DFT results

| Crystal | Space group | System | Theory | Remark | Result | experiment |
|---|---|---|---|---|---|---|
| SnIn2S | Pmm2, #25 | - | SevenNet-0 (machine-learned potential) | doubtful: it relaxed to a cell whose proportions differ from the given one's by over 8% | energy relative to the I-42d order 4.458 meV/atom | - |
| AlInSe2 | I-42d, #122 | under an applied pressure of 2 GPa | PET-OMAD-S (machine-learned potential) | - | volume 25 Å³ per atom | - |
| In2PAs | R-3m | - | optB88-vdW | - | volume 29 Å³ per atom | - |
| PbGe2Br6 | C2/m, #12 | - | rVV10 | doubtful: the cells may differ in a second way, such as a distortion that only some of them made, so their differences needn't come from the stated change | computed smallest direct gap 3.120 eV | - |
| Nb5B6 | Cmmm | +1% biaxial strain in the (001) plane | DFT (r2SCAN) | - | density of states within about 0.4 eV of the Fermi level 0.276 states/eV per atom; energy relative to the unstrained cell 3.756 meV/atom; mean in-plane stress, positive in tension 5.608 GPa | - |
| CdZnH4F8 | F222, #22 | - | hybrid DFT (HSE06) | - | density 4.110 g/cm³; mean distance to the nearest neighbour 1.291 Å; lattice constant a 5.456 Å; lattice constant b 9.615 Å; lattice constant c 10.28 Å; mean distance from the Zn site to its 8 nearest neighbours 2.198 Å | - |
| Al2TiBa3O9 | P-3m1, #164 | - | DFT (r2SCAN) | - | formation energy -3.0 eV per atom | - |
| Cu2HgFrS2 | C2/m, #12 | - | DFT (PBEsol) | - | elastic Debye temperature 133.6 K | - |
| cupric molybdate-III | P-1, #2 | - | DFT (PBEsol) | doubtful | volume 11 Å³ per atom | volume = 11.13 Å³/atom (diffraction) |
| Gd2B3C2 | Cmmm, #65 | +0.75% [001] uniaxial strain | HSEsol | - | computed band gap 0.0 eV | - |
| Ir7CoMn4 | C2, #5 | - | DFT (r2SCAN) | not the ground state | net magnetic moment 1.0 μB per atom | - |
| GeWS2Se2 | P-3m1, #164 | - | TM | doubtful: it includes the strain energy of another functional's geometry | formation energy -0.3 eV per atom | - |
| powellite (calcium molybdenum oxide) | - | (001) in-plane biaxial strain of +2%, no out-of-plane cell relaxation | SevenNet-0 (machine-learned potential) | - | energy relative to the unstrained cell 5.251 meV/atom; mean in-plane stress, positive in tension 2.908 GPa | - |
| Al4Si2SeS | I-42m, #121 | - | hybrid DFT (HSE06) | - | computed band gap 1.2 eV | - |
| Ta2HfSi2 | P4/mbm, #127 | - | DFT (r2SCAN) | - | volume 16 Å³ per atom | - |
| Mg3Y3CuSi2 | P-62m | - | hybrid DFT (HSE06) | doubtful: it includes the strain energy of another functional's geometry | formation energy -0.6 eV per atom | - |
| MnSe | P63/mmc | - | DFT (PBEsol) | not the ground state | net magnetic moment 1.9 μB per atom | - |
| Rb4ZnCdGeSn | Cm, #8 | ordered Cm structure with 100% unlike-atom pairs | PET-OMat-S (machine-learned potential) | - | volume 40 Å³ per atom | - |
| TiZrSe2Te2 | P-3m1, #164 | - | r²SCAN+rVV10 | - | volume 26 Å³ per atom | - |
| MgNbCo2 | Fm-3m | - | DFT (PBEsol) | without LO-TO splitting | highest zone-center phonon frequency 347 cm⁻¹ | - |
| CTe2 (carbon ditelluride) | Pbcn, #60 | under an applied pressure of 1.5 GPa | DFT-LDA | without LO-TO splitting | highest zone-center phonon frequency 1079 cm⁻¹ | - |
| ZnCdSSe | P63mc, #186 | - | DFT (PBEsol) | - | volume 24 Å³ per atom | - |
| Cd3AuSr2 | Imm2, #44 | - | DFT (PBEsol) | - | formation energy -0.4 eV per atom | - |
| Ti6CuCo5 | Cmmm, #65 | same cell size and shape as Co5CuAl6 | DFT (PBEsol) | - | elastic Debye temperature 392.4 K | - |
| Sc3IrO | R-3c | - | SevenNet-0 (machine-learned potential) | - | bulk modulus 103 GPa | - |
| CuAuPt4Co2 | P4mm, #99 | - | HSE12 | - | density of states within about 0.2 eV of the Fermi level 0.284 states/eV per atom; spin polarisation near the Fermi level -17.89 %; largest spin moment on one atom 2.501 μB | - |
| Mn3PdPt2 | P3m1, #156 | magnetic moments reversed on every other (11-20) plane | DFT (r2SCAN) | doubtful: it includes the strain energy of another functional's geometry | energy relative to the ferromagnetic start -251.8 meV per Mn atom | - |
| Mn8Cr | I4/mmm, #139 | same cell size and shape as CrNi8 | DFT (PBEsol) | - | density of states within about 0.2 eV of the Fermi level 1.334 states/eV per atom | - |
| Ag6Ti2HfMg3 | Cmmm, #65 | - | MACE-MPA-0 (machine-learned potential) | - | formation energy -0.1 eV per atom | - |
| CrFCl2 | Immm | +2% biaxial strain in the (001) plane | r²SCAN+rVV10 | doubtful | mean electron effective mass 1.16 electron masses | - |
| YAuTe2 | P-3m1 | - | RPA@r²SCAN | - | formation energy -0.9 eV per atom | - |
| PbSrGe2O6 | Fm-3m, #225 | +1.5% [111] uniaxial strain, lateral dimensions fixed | vdW-DF3-opt2 | - | energy relative to the unstrained cell 2.649 meV/atom; uniaxial stress, positive in tension 5.176 GPa | - |